First-principles data

Experiment gives InGaO3 (P63/mmc) a volume of 11.42 Å³/atom (diffraction).
Q: What does PET-MAD-S 1.6 (machine-learned potential) give for InGaO3 in #161?
A: The volume is 11.0 Å³/atom.

Task: estimate the GGA-PBEsol result for MgLaPd2Ga in I-4m2.
Answer: volume 19.9 Å³/atom

Q: What does r²SCAN give for In2GaP3 in #119 (at p = 4 GPa)?
A: The volume is 22.7 Å³/atom.

Q: What does HSE give for BaMgCdGe2 in #22?
A: The volume is 24.9 Å³/atom.